Simulation summary

Task: estimate the DFT (PBEsol) result for ordered Ba0.5Sr0.5Si2 (#10) (biaxial ε∥ = +0.75%, (010) plane).
Answer: d_max from Ba to its first coordination shell 3.262 Å and out-of-plane strain normal to (010) -0.407 %

Q: What does DFT (PBE) give for ordered Hf0.5Ti0.5O2 (#30) (biaxial ε∥ = -2.4%, (001) plane)?
A: The unit-cell edge length a is 4.955 Å, the unit cell dimension b is 4.674 Å, the unit-cell edge length c is 5.893 Å, the mass density is 7.066 g/cm³, the average nearest-neighbor distance ⟨dNN⟩ is 1.908 Å and the shortest O–neighbor distance in the first coordination shell is 1.847 Å.
As measured, unstrained Hf0.5Ti0.5O2 (Pbcn) has a density of 7.21 g/cm³.

Task: estimate the RPBE result for an atomically thin sheet of GeSe (in-plane strain: +1.5%, biaxial) (remark: doubtful: it relaxed to a cell whose proportions differ from the given one's by over 8%).
Answer: E_vac − E_VBM 4.98 eV

Task: estimate the HSE06@PBE result for TlInZr2O6 (Amm2).
Answer: calculated lowest direct band-gap energy E_dir 4.256 eV

Task: estimate the PET-MAD-S 1.6 (machine-learned potential) result for AgAlSSe (R3m).
Answer: mean atomic volume 23.4 Å³ per atom

Q: What does PET-OMat-S (machine-learned potential) give for AlBi2FeO6 (aluminum bismuth iron oxide) (#146)?
A: The Voigt–Reuss–Hill shear modulus is 55.78 GPa, the Young's modulus (Voigt–Reuss–Hill average) is 144.2 GPa, the elastic constant C11 is 244.0 GPa, the elastic constant C12 is 115.8 GPa, the elastic constant C13 is 46.12 GPa and the elastic constant C33 is 174.5 GPa.

Task: estimate the PBE+D3(BJ) result for ordered SnS1.5Se0.5 (#156) (at 1 gigapascals).
Answer: min. optical phonon freq. at Γ (imag. as negative) 34.30 1/cm

Task: estimate the DFT (PBEsol) result for HfVO4 (hafnium vanadium oxide) (#14).
Answer: mean atomic volume 11.0 Å³ per atom

Task: estimate the DFT (PBE) result for cubic perovskite SnPbO3 (at 4 gigapascals).
Answer: calculated lowest direct band-gap energy E_dir 2.406 eV
When SnPbO3 (Fd-3m) at ambient pressure is measured, the band gap is 2.8 eV (powder, UV-vis diffuse reflectance).

Q: What does DFT-LDA give for KGaF4 (potassium gallium fluoride) (#119)?
A: The mean atomic volume is 14.3 Å³ per atom.
In experiments on KGaF4 (Pnma), the volume is 14.56 Å³/atom (diffraction).

Task: estimate the r2SCAN meta-GGA result for anti-Ruddlesden–Popper Ca4As2O.
Answer: Voigt–Reuss–Hill shear modulus 45.69 GPa, Young's modulus (Voigt–Reuss–Hill average) 110.2 GPa, elastic constant C11 138.8 GPa, elastic constant C12 21.96 GPa and elastic constant C13 30.38 GPa

Task: estimate the DFT (PBEsol) result for ScF3 (Pm-3m) (remark: doubtful).
Answer: electron effective mass m* 1.55 mₑ